Formula, Symmetry, Method, Result, experiment
w-AlN, -, PBEsol+D3(BJ), volume 10.4 Å³ per atom, volume = 10.43 Å³/atom (diffraction)
ordered Na0.5Li0.5NbO3, "R3, no. 146", DFT-PBEsol, shear modulus (Hill average) 39.07 GPa; Young's modulus (Hill average) 101.6 GPa; highest zone-centre vibration of the computed cell 781.8 cm⁻¹; energy of mixing from LiNbO3 and NaNbO3 in the R-3 structure 9.122 meV/atom; Poisson's ratio (Hill average) 0.300; longitudinal speed of sound in a polycrystal 5.603 km/s, -